DFT results

VPd3 (Pm-3m) (-1% biaxial strain in the (001) plane) was studied in rSCAN, where its calculated band gap equals 0.00 eV.
La3Cu2Ge4 (C2/m) was studied in WC, where its density of states within about 0.2 eV of the Fermi level equals 0.442 states/eV per atom.
rhombohedral Ga4BP5 (R3m) (at 6 GPa) was studied in RS-DDH, where its calculated smallest direct gap equals 1.418 eV.
Within r2SCAN, TaAs2 (C2/m) (-3% uniaxial strain along [010]) is found to have a volume of 17.8 Å³/atom.
trigonal barium gold zinc phosphide Ba3Au2Zn2P4 (P-3m1) was studied in LDA, where its density of states within about 0.4 eV of the Fermi level equals 0.157 states/eV per atom.
Within r2SCAN, orthorhombic Nb-Sn compound NbSn2 (Fddd) (+1.6% biaxial strain in the (001) plane, other dimensions held) is found to have a density of states within about 0.4 eV of the Fermi level of 0.511 states/eV per atom, an energy relative to the unstrained cell of 8.206 meV/atom and a mean in-plane stress, positive in tension of 3.677 GPa.
rhombohedral lithium antimonate (LiSbO3) (R-3c) was studied in PET-OMat-S (machine-learned potential), where its volume equals 10.8 Å³/atom. In experiments on LiSbO3 (Pnna), the volume is 10.78 Å³/atom (diffraction).
Within PBEsol, cubic rubidium silver thallium fluoride Rb2AgTlF6 (Fm-3m) (remark: doubtful: the gap is so narrow that the bands may be inverted) is found to have a hole mass (harmonic mean over directions) of 1.346 m_e.
Within PBEsol, cubic Nb-Au compound Nb3Au (Pm-3n) is found to have a volume of 17.3 Å³/atom. In the lab, Nb3Au (Pm-3n) shows a volume of 17.66 Å³/atom (diffraction).
Within PET-OMat-S (machine-learned potential), Au7Li (I4/mmm) is found to have a lowest optical phonon at the zone centre (negative if imaginary) of 43.64 cm⁻¹.
Hf2WSi2Ge (Cmmm) was studied in optB88-vdW (remark: doubtful: it includes the strain energy of another functional's geometry), where its formation energy equals -0.16 eV/atom.
rhombohedral tin carbide (SnC) (R3m) was studied in PET-OMAD-S (machine-learned potential), where its volume equals 15.9 Å³/atom.
Within HSE06, tetragonal scandium nitride (ScN) (P42/mnm) is found to have a volume of 14.8 Å³/atom. In experiments on ScN (Fm-3m), the volume is 11.39 Å³/atom (diffraction).
Within r2SCAN, tetragonal Mn-Rh-In compound MnRh2In (P4/mmm) (-1% biaxial strain in the (001) plane) (remark: without LO-TO splitting) is found to have a highest zone-center phonon frequency of 249 cm-1.
orthorhombic Ir-Co-Cu-Al compound IrCo2Cu2Al (Imm2) (at 3 GPa) was studied in r2SCAN, where its density of states within about 0.2 eV of the Fermi level equals 0.729 states/eV per atom, its spin polarisation near the Fermi level equals -48.58 % and its largest spin moment on one atom equals 1.791 μB.
rhombohedral LiClF6 (R-3) was studied in HSE06, where its calculated smallest direct gap equals 4.510 eV and its median energy of the optical transitions equals 8.682 eV.